{"compound": "D03 Fe3Ga", "space_group": "#225", "measured": "Fe3Ga (Pm-3m): volume = 12.45 Å³/atom (diffraction)", "method": "SevenNet-l3i5 (machine-learned potential)", "volume per atom [Å³/atom]": 11.9}
{"compound": "rhombohedral Mg4CdS5", "space_group": "#160", "system": "constrained to the Mg4CdSe5 lattice", "method": "TM", "calculated Eg [eV]": 2.05}
{"compound": "trigonal Ti2Mo2Se5Te3", "space_group": "#156", "method": "SCAN", "density of states N(E) averaged over approximately EF ± 0.4 eV [states/eV per atom]": 0.311}
{"compound": "tetragonal RuPb2", "space_group": "#140", "system": "at a pressure of 4.5 GPa", "method": "HSE06", "calculated Eg [eV]": 0.00}
{"compound": "In3Ga2AsSb4", "space_group": "R3m", "method": "AM05", "remark": "doubtful: it includes the strain energy of another functional's geometry", "formation energy per atom [eV atom⁻¹]": -0.11}
{"compound": "InGa3Sb4", "space_group": "P-43m", "method": "SG4", "lowest optical-branch frequency at the BZ center (negative for an imaginary mode) [cm-1]": 38.70}
{"compound": "tetragonal CsK4CuO2Se", "space_group": "#123", "system": "uniaxial strain ε = +0.75% along [001]", "method": "mBEEF", "volume per atom [Å³/atom]": 30.2}
{"compound": "hexagonal diamond tin", "space_group": "#194", "method": "WC", "lowest optical-branch frequency at the BZ center (negative for an imaginary mode) [cm-1]": 26.22}